CdHg2Cu2Te5 (R3m) was studied in DFT (PBEsol) (remark: without LO-TO splitting), where its top optical phonon equals 173 cm-1. Within DFT (PBEsol), Pd₄Ta₃V (I4mm, no. 107) is found to have a longitudinal speed of sound in a polycrystal of 4.610 km/s, a transverse speed of sound in a polycrystal of 1.946 km/s and an elastic Debye temperature of 262.2 K. LiCl (P63/mmc) was studied in DFT (PBEsol) (remark: without LO-TO splitting), where its top optical phonon equals 316 cm-1. Experiment gives LiCl (Fm-3m) a highest zone-centre phonon of 201 cm⁻¹ (film, far-infrared transmission). Within hybrid DFT (HSE06), AuCa₂Pt₃ (R3̄m, no. 166) is found to have an elastic constant C33 of 205.2 GPa, an elastic constant C44 of 43.21 GPa, a Poisson's ratio (Hill average) of 0.318, a longitudinal speed of sound in a polycrystal of 3.989 km/s, a transverse speed of sound in a polycrystal of 2.061 km/s and an elastic Debye temperature of 256.0 K. Within WC, Al₂GdZn₂ (I4/mmm, no. 139) is found to have a density of states within about 0.2 eV of the Fermi level of 0.298 states/eV per atom, a spin polarisation near the Fermi level of -25.83 % and a largest spin moment on one atom of 6.977 μB. Cs₂S₃SeSrZn₂ (Cm, no. 8) was studied in hybrid DFT (HSE06) (remark: doubtful: it includes the strain energy of another functional's geometry), where its energy of mixing from Cs2SrZn2Se4 and Cs2SrZn2S4 in the C2/m structure equals -0.872 meV/atom. Within DFT (r2SCAN), ordered Ba₀.₅Sr₀.₅SnTe₂ (P2/m, no. 10) is found to have a volume of 36.9 Å³/atom. Ag₂AsBiO₆ (C2, no. 5) was studied in PET-OMat-S (machine-learned potential), where its volume equals 14.4 Å³/atom. Within hybrid DFT (HSE06), AlC₂Hf₄Ti (P6̄m2, no. 187) is found to have an elastic constant C33 of 287.7 GPa, an elastic constant C44 of 105.1 GPa, a Poisson's ratio (Hill average) of 0.194, a longitudinal speed of sound in a polycrystal of 5.389 km/s, a transverse speed of sound in a polycrystal of 3.322 km/s and an elastic Debye temperature of 426.7 K. Within DFT (r2SCAN), AsBa₂NZn (P2₁/m, no. 11) is found to have an energy of formation of -0.94 eV/atom. Within DFT (PBEsol), AlNbO₄ (I4₁md, no. 109) is found to have a volume of 10.3 Å³/atom. K2NiF4-type Ca₂O₄Si ((100) biaxial strain, ε = +2%) was studied in PET-OMat-S (machine-learned potential), where its energy relative to the unstrained cell equals 7.913 meV/atom and its mean in-plane stress, positive in tension equals 5.639 GPa. Within BEEF-vdW, MgCd4Se5 (I-4m2) is found to have an elastic constant C13 of 36.58 GPa, an elastic constant C33 of 52.57 GPa, an elastic constant C44 of 20.81 GPa, a Poisson's ratio (Hill average) of 0.346, a longitudinal speed of sound in a polycrystal of 3.568 km/s and a transverse speed of sound in a polycrystal of 1.731 km/s. Within DFT (r2SCAN), SiV₂ (I4/mcm, no. 140) (with the lattice vectors of Mo₂Si) is found to have a density of states within about 0.2 eV of the Fermi level of 1.087 states/eV per atom. Sn3Si4C3 (R3m) was studied in PET-OMat-S (machine-learned potential) (remark: without LO-TO splitting), where its top optical phonon equals 811 cm-1. AlAs₃B₃Sb (Pm, no. 6) was studied in AM05, where its energy of formation equals 0.12 eV/atom. Within OFR2, AlGeY (P6̄2m, no. 189) is found to have a volume of 19.9 Å³/atom. In the lab, AlGeY (Cmcm) shows a volume of 20.31 Å³/atom (diffraction). Within DFT (r2SCAN), CdCsLiO₂ (C2/m, no. 12) is found to have a static permittivity of 10.6. Within MACE-MPA-0 (machine-learned potential), CuAl3N2S2 (P-4m2) is found to have an energy of formation of -1.00 eV/atom. CoMoF6 (R-3) was studied in DFT (LDA) (remark: not the ground state; doubtful: it relaxed to a cell whose proportions differ from the given one's by over 8%), where its theoretical band gap equals 0.00 eV. fluorite-type NiSi₂ ((001) biaxial strain, ε = +2%) was studied in hybrid DFT (HSE06), where its theoretical band gap equals 0.00 eV. HfSbSr (I4/mmm, no. 139) was studied in DFT (r2SCAN), where its lowest optical phonon at the zone centre (negative if imaginary) equals 79.06 cm⁻¹. CuScSe₃Zn (Cm, no. 8) (with the lattice vectors of CuZnGaSe₃) was studied in DFT (r2SCAN), where its mean distance to the nearest neighbour equals 2.390 Å and its mean distance from the Sc site to its 4 nearest neighbours equals 2.531 Å. Ni₂W (Immm, no. 71) was studied in DFT (PBEsol), where its energy of formation equals -0.10 eV/atom. Within hybrid DFT (HSE06), PSc₂Se (C2/m, no. 12) is found to have a volume of 19.3 Å³/atom. Within hybrid DFT (HSE06), PSn₂Ti₃Zr₃ (P6̄2m, no. 189) is found to have a volume of 19.1 Å³/atom. Within Stillinger-Weber (force field), SZn (P3m1, no. 156) ((101̄0) biaxial strain, ε = -1%) is found to have a volume of 19.6 Å³/atom. Experimentally, unstrained SZn (16-layer polytype, P63mc) has a volume of 19.78 Å³/atom (diffraction). C₂NbV₂ (R3̄m, no. 166) was studied in optB88-vdW, where its volume equals 11.2 Å³/atom. Within DFT (PBEsol), Y2ScInN4 (Pmmm) is found to have a transverse speed of sound in a polycrystal of 4.387 km/s and an elastic Debye temperature of 612.3 K. Within DFT (PBEsol), CaSSe₃Zn₃ (P3m1, no. 156) (remark: without LO-TO splitting) is found to have a top optical phonon of 320 cm-1. Within rVV10, WTlOI3Br (Cm) is found to have a volume of 30.5 Å³/atom. Within DFT (r2SCAN), AlCo₄Nb (F4̄3m, no. 216) (uniaxial [001] strain of -0.75%) (remark: without LO-TO splitting) is found to have a top optical phonon of 401 cm-1.